First-principles data

Crystal	Symmetry	Case	Functional	Remark	Result	lab value
rhombohedral TiRuO3	R-3, No. 148	neutral C at an interstitial site, 40-atom cell	DD-RSH-CAM	-	computed widest gap near the Fermi level 1.754 eV; computed gap between filled and empty levels 1.754 eV	-
rock-salt gallium nitride	Fm-3m, No. 225	Au incorporated on the Ga sublattice, 1 in 16	hybrid DFT (HSE06)	-	computed widest gap near the Fermi level 1.023 eV; computed gap between filled and empty levels 1.023 eV	undoped GaN (wurtzite, P63mc): band gap = 3.4 eV (at Γ)
hexagonal dipotassium ditelluride (KTe)	P63/mmc, No. 194	Sb incorporated on the Te sublattice, 1 in 16	hybrid DFT (HSE06)	doubtful	computed widest gap near the Fermi level 0.721 eV; computed gap between filled and empty levels 0.721 eV	-
ilmenite-type ZnTiO3	R-3	Ni substituting for Zn, 12.5% Ni	DFT (r2SCAN)	-	computed widest gap near the Fermi level 2.720 eV; computed gap between filled and empty levels 2.720 eV	undoped ZnTiO3 (R-3): band gap = 3.06 eV
CuSiO3	Pmma	-	evGW0@r2SCAN	not the ground state; doubtful	computed widest gap near the Fermi level 5.671 eV	CuSiO3 (dehydrated dioptase, R-3): band gap = 3.52 eV (powder, 300 K, UV-VIS reflectance)
α-silver gallium oxide	R-3m, No. 166	Au incorporated on the Ag sublattice, 1 in 7	TPSSh	-	computed widest gap near the Fermi level 1.444 eV; computed gap between filled and empty levels 1.444 eV	undoped AgGaO2 (α, R-3m): band gap = 2.4 eV
rhombohedral Cd3Zn4Se7	R3, No. 146	neutral O at an interstitial site, 28-atom cell	LC-ωPBE	-	computed widest gap near the Fermi level 6.534 eV; computed gap between filled and empty levels 6.534 eV	-
MnB2SnO6	R-3	Ga substituting for B, 1 in 8	HISS	-	computed widest gap near the Fermi level 4.801 eV; computed gap between filled and empty levels 4.801 eV; net spin moment of the cell 20 μB; largest spin moment on one atom 4.540 μB	-
monoclinic ordered Ge0.125Si0.875	P2/c, No. 13	-	DFT-LDA	-	computed widest gap near the Fermi level 0.470 eV; computed gap between filled and empty levels 0.470 eV	-
Al2SiO5	Pnnm	Bi substituting for Si, 1 in 4	revPBE0	doubtful: a hybrid seldom loses a moment, so this one has probably kept a false state from its start	computed widest gap near the Fermi level 3.891 eV; computed gap between filled and empty levels 0.000 eV; net spin moment of the cell 0.000 μB; largest spin moment on one atom 0.000 μB	undoped Al2SiO5 (andalusite, Pnnm): band gap = 9.2 eV (300 K, normal-incidence specular reflectance)
In2GaAl3P6	Pm	neutral Al vacancy (site 1 of 3), 24-atom cell	DD-r2SCANH	-	computed widest gap near the Fermi level 1.201 eV; computed gap between filled and empty levels 0.000 eV; net spin moment of the cell 1 μB; largest spin moment on one atom 0.455 μB	-
monoclinic ordered WS0.25Te1.75	Pm, No. 6	Sb incorporated on the Te sublattice (site 6 of 7), 1 in 14	hybrid DFT (HSE06)	-	computed widest gap near the Fermi level 0.676 eV; computed gap between filled and empty levels 0.000 eV	-